Simulation summary

* layered CrLiO2: r²SCAN+rVV10 average volume per atom 8.6 Å³/atom; vs expt.: volume 8.76 Å³/atom (diffraction)
* Zr2Al3C4 (zirconium aluminum carbide) in P63/mmc, No. 194: r2SCAN average volume per atom 12.0 Å³/atom
* FeAlCl6 in R3: r²SCAN+rVV10 average volume per atom 22.5 Å³/atom
* DyRhSi (dysprosium rhodium silicide) in I41md, No. 109: r2SCAN average volume per atom 19.6 Å³/atom